Simulation summary

At the DFT (LDA) level, SnCs2ClBr5 in I4mm shows a mean atomic volume of 31 Å3/atom.

At the DFT-r2SCAN level, Ti3GaC in Cmcm (-1.6% uniaxial strain along [001]) shows a mean atomic volume of 14 Å3/atom.

At the PET-OMat-S (machine-learned potential) level, AgCu3Ni in Cm shows a mean atomic volume of 13 Å3/atom.

According to MACE-MPA-0 (machine-learned potential), Cu2HgSnS4 in I-42m (-0.8% uniaxial strain along [100]) has a mean atomic volume of 22 Å3/atom.

At the DFT-PBEsol level, Au4Cd2Sn3BiSb2 in I-42m shows a mean atomic volume of 25 Å3/atom.

According to DFT-PBEsol, wurtzite CdO in P63mc (+1% uniaxial strain along [1-100]) has a mean atomic volume of 16 Å3/atom. In the lab, unstrained CdO (Fm-3m) shows a volume of 12.95 Å³/atom (diffraction).

According to SevenNet-l3i5 (machine-learned potential), yttrium sesquioxide in Pbcn has a mean atomic volume of 14 Å3/atom. Experimentally, Y2O3 (Ia-3) has a volume of 15.07 Å³/atom (298 K, diffraction).

At the SevenNet-0 (machine-learned potential) level, Nb4TiTaSi4 in P4/m (+1% biaxial strain in the (001) plane) shows a mean atomic volume of 16 Å3/atom.

According to DFT-HSE06, Be3ZnSeTe3 in Pm (+2% biaxial strain in the (100) plane) has a mean atomic volume of 23 Å3/atom.

According to TPSSh, BSi2P in I-42d has a mean atomic volume of 15 Å3/atom.

According to PET-MAD-S 1.6+D3(BJ) (machine-learned potential), Cs2SeN2 in R-3m has a mean atomic volume of 31 Å3/atom.

According to GFN1-xTB (tight binding), Zr3SSe5 in P3m1 (at 1 GPa) (remark: doubtful: it relaxed to a cell whose proportions differ from the given one's by over 8%) has a mean atomic volume of 23 Å3/atom.

According to PBEsol+D3(BJ), Au2Cs4SbP in Amm2 has a mean atomic volume of 34 Å3/atom.

According to WC, AlBiO3 in P4mm (at 5 GPa) has a mean atomic volume of 11 Å3/atom.

At the PET-OMat-S (machine-learned potential) level, GaBNP in P3m1 (-3% biaxial strain in the (10-10) plane) shows a mean atomic volume of 11 Å3/atom.

According to PET-OMat-S (machine-learned potential), potassium metaarsenate in R-3 has a mean atomic volume of 14 Å3/atom. In the lab, KAsO3 (P21/c) shows a volume of 17.39 Å³/atom (300 K, diffraction).

At the DFT-r2SCAN level, Zn3Pb2S2Se3 in R3m shows a mean atomic volume of 27 Å3/atom.

According to BEEF-vdW, NbTa2N3 in P6_3/mmc has a mean atomic volume of 11 Å3/atom.

At the DFT-HSE06 level, WVP2 in P-3m1 shows a mean atomic volume of 13 Å3/atom.

According to PET-OMAD-S (machine-learned potential), MgCdSi2P4 in I-4 has a mean atomic volume of 21 Å3/atom.

According to GFN1-xTB (tight binding), Al2In2P3As in Pmm2 has a mean atomic volume of 24 Å3/atom.

At the DFT (LDA) level, Mg2Sn2P3As in C2 shows a mean atomic volume of 25 Å3/atom.

At the SG4 level, Cs2NaLuF6 in Fm-3m shows a mean atomic volume of 18 Å3/atom.

According to DFT (LDA), fluorite-type In2Pt has a mean atomic volume of 21 Å3/atom. As measured, it has a volume of 21.37 Å³/atom (diffraction).

According to PET-OMAD-S (machine-learned potential), CoFeMn2Ba2P4 in C222 has a mean atomic volume of 17 Å3/atom.

At the DFT-r2SCAN level, ZnMn2SnO6 in R3 shows a mean atomic volume of 11 Å3/atom.

At the DFT-r2SCAN level, NiPtMoTi in Pmmm shows a mean atomic volume of 14 Å3/atom.

At the DFT-r2SCAN level, indium orthoniobate in Pnc2 (+1.2% biaxial strain in the (001) plane) shows a mean atomic volume of 12 Å3/atom. Measurements on unstrained InNbO4 (P2/c) find a volume of 11.96 Å³/atom (diffraction).

At the DFT-PBEsol level, AuZnRbS2 in Cmme shows a mean atomic volume of 24 Å3/atom.

According to HSE06+D3, LuSbCl6 in C2 has a mean atomic volume of 31 Å3/atom.

At the LAK level, Ga2Al2P2AsSb in Pmm2 shows a mean atomic volume of 24 Å3/atom.

At the DFT-PBEsol level, Ti2S in P-3m1 shows a mean atomic volume of 16 Å3/atom. In the lab, Ti2S (Pnnm) shows a volume of 14.72 Å³/atom (diffraction).